Simulation summary

HSE06 run on Sr2MnWO6 (P21/c) finished: maximum atomic magnetic moment μ_max = 4.22 Bohr magnetons, magnetization = 0.00 T, energetic preference for ferromagnetism over the lowest-lying alternative ordering = -9 meV per magnetic atom; vs measured: ordered moment = 4.54 μB (for Mn, 2.4 K, neutron powder diffraction)